Calculated properties

Within a hydrogen-like model (on r2SCAN+rVV10's band mass), interstitial Cu in CdSnAsP in I212121 (remark: a hydrogen-like estimate) is found to have a depth of the donor charge transition level from the CBM of 0.00 eV and a distance of the deepest charge transition level from the closer band edge of 0.00 eV.
The (001) face of Cu2GaInS4 in I-42m, no. 121 was studied in r2SCAN+rVV10 (remark: may be polar), where its surface energy σ equals 1.47 J m-2.
Within r2SCAN+rVV10, Ca4In2O in I4_1/amd, no. 141 is found to have a total magnetic moment per atom of 0.00 Bohr magnetons per atom.
Within the study of adsorption in BEEF-vdW (on RPBE's structures), the (01-15) face of Au2In3Li3 in R3m, no. 160 is found to have a BEEF-vdW uncertainty in the adsorption energy of COOH of 0.26 eV.
Within r2SCAN, MnPZr in Pnma, no. 62 is found to have a shear modulus G of 112 GPa and a tensile modulus of 271 GPa.
Within r2SCAN, BCuHg2Se4 in I-4, no. 82 is found to have a cell volume per atom of 22.4 Å^3/atom.
B15GaNi8O32 in P1, no. 1 was studied in r2SCAN+U, where its largest atom-resolved magnetic moment equals 1.72 Bohr magnetons, its spontaneous magnetization equals 0.00 T and its min(E_non-FM) − EFM equals -6 meV per magnetic atom.
D0a Ni3Ta was studied in r2SCAN, where its cell volume per atom equals 12.1 Å^3/atom. Experiment gives it a volume of 12.34 Å³/atom (diffraction).
Cu2HgSSe3Si in Cm, no. 8 was studied in HSE06, where its calculated lowest direct bandgap equals 1.08 eV and its bandgap calculated with spin–orbit coupling (SOC) equals 1.04 eV.
Within r2SCAN, the (10-11) face of GaInO6Zn3 in R3m, no. 160 is found to have a surface energy σ of 1.12 J m-2.
The (100) surface of Ti2MoGe6 in C222 was studied in r2SCAN, where its surface energy σ equals 1.49 J m-2.
The (001) face of B2Ta3 in P4/mbm, no. 127 was studied in r2SCAN, where its surface energy σ equals 3.84 J m-2.
HfOZr4 in C2/c, no. 15 was studied in r2SCAN+rVV10, where its elongation of the equilibrium crystal shape equals 1.03, its degree of flatness of the equilibrium particle shape equals 1, its percentage area of the main crystallographic form in the equilibrium habit equals 19 %, its Wulff-averaged surface energy equals 2.08 J m-2, its formation energy of a 5-nanometer particle equals -0.702 eV per atom and its sphericity of the equilibrium crystal shape equals 0.96.
Mn8O30Sr13 in P-1, no. 2 was studied in r2SCAN+U, where its total magnetic moment per atom equals 0.00 Bohr magnetons per atom.
Br4MgNa2 in Pbam, no. 55 was studied in HSE06, where its calculated lowest direct bandgap equals 5.17 eV.
CeBi2O4Se in P4/mmm was studied in r2SCAN+rVV10, where its bulk modulus equals 111 GPa.
Within r2SCAN+rVV10, As2GeK2 in Ibam, no. 72 is found to have a shear modulus G of 11 GPa and a tensile modulus of 28 GPa.
RbZnScTe3 in Cmcm was studied in G₀W₀@r2SCAN (with r2SCAN's spin-orbit coupling added), where its calculated minimum direct band gap (G0W0+SOC) equals 2.06 eV and its calculated offset of the smallest direct gap above the band gap in G0W0 with SOC equals 0.00 eV.
Within r2SCAN+rVV10, chalcopyrite CuInS2 is found to have a formation enthalpy of -0.63 eV per atom. Experiment gives it a formation enthalpy of -222 kJ/mol (give or take 0.034, from 902 to 1,110 K, by Knudsen-cell mass spectrometry).
CuPd23Sb12Te12 in R3, no. 146 was studied in r2SCAN, where its formation enthalpy equals -0.38 eV per atom.
Within r2SCAN+rVV10, CoNa4O3 in Cc, no. 9 is found to have a calculated bandgap energy of 1.31 eV.
Within r2SCAN, Be12Ti in I4/mmm, no. 139 is found to have a cell volume per atom of 8.6 Å^3/atom.
Within RPBE, the (11-21) face of BNi6Si2 in P-62m, no. 189 (remark: on the NiB side of (11−21)) is found to have a DFT-RPBE H2S dissociation barrier starting from the gas-phase molecule of 0.00 eV.
The (21-30) face of Pd5Sr in P6/mmm, no. 191 was studied in r2SCAN, where its surface energy σ equals 1.39 J m-2.